Computed values

crystal  space group  system  functional  volume [Å³/atom]  observed
As2OS2  P1  -  SevenNet-0+D3(BJ) (machine-learned potential)  20  -
BaIn₃Mg  I4̄m2, no. 119  +1% (001) biaxial strain  vdW-DF-C09  29  -
OSSb  I4/mmm, no. 139  uniaxial strain ε = -1% along [110]  r2SCAN+D3(BJ)-ATM+SOC  17  -
AlAsGa₄N₄  Imm2, no. 44  -  r2SCAN+SOC  13  -
CuTa₂  P2₁/m, no. 11  -  HSE06  16  -
pyrochlore lutetium titanate  -  external pressure of 4.5 GPa  r2SCAN+D3(BJ)+SOC  11  -
Ge₅Si₂Sn  Cmm2, no. 35  +1.5% (001) biaxial strain  HISS+SOC  24  -
IrMo  P4/mmm, no. 123  -  AM05  14  IrMo (Pmma): volume 14.64 Å³/atom (diffraction)
In2Se  P-3m1  -1.5% biaxial strain in the (11-20) plane  HSE06  28  -
Ga2Al2As3Sb  Cmm2  +2% uniaxial strain along [010]  MN15  24  -
CdHgTe₄Zn₂  Cm, no. 8  -  r²SCAN  32  -
GeSSc₂Te₃  R3m, no. 160  +1% (0001) biaxial strain  r2SCAN+rVV10  27  -
Al₄CuInO₈  R3m, no. 160  -  LDA  10  -
LaSb₄Sc₄Y₃  I4mm, no. 107  -  r²SCAN  26  -
Ta2V2AlSn  C2/m  -  MACE-MPA-0 (machine-learned potential)  17  -
TlGeSbCl6  P312  -  HSE06  33  -
Rb6OPo2  P-3m1  -  PBEsol  38  -
AcCsSSe  R3m, no. 160  -  PBEsol  36  -
TiV₂W  Fm3̄m, no. 225  external pressure of 3 GPa  r²SCAN  14  -
In4Co  I4/mmm  -  BEEF-vdW  24  -
LaRu  Pm-3m  -  PBEsol  21  -
Cd₆MgSe₆Te  R3m, no. 160  -  r²SCAN  29  -
C₄PtSi₄Sn  P3m1, no. 156  -  BLYP  14  -
F₆FeLi  R3̄, no. 148  -  PET-OMat-S (machine-learned potential)  12  -
Cu₂LaMgZn₂  P3̄m1, no. 164  -  rev-vdW-DF2  19  -
CoSiTi  P6̄2m, no. 189  uniaxial strain ε = +1.2% along [112̄0]  LDA  12  -
GeLiOsV  F4̄3m, no. 216  -  r²SCAN  13  -
Y3ZrO  Pm-3m  -  PET-OMAD-S (machine-learned potential)  22  -
indium nitride  P6̄m2, no. 187  -  LDA  13  InN (P63mc): volume 15.39 Å³/atom (diffraction)
In2GaP3  R3  -  PBEsol  24  -
Al₂Bi₅In₄P  P3m1, no. 156  -  rVV10  36  -
Cu₄In₂MgTi  P4/mmm, no. 123  -  PET-OMat-S (machine-learned potential)  16  -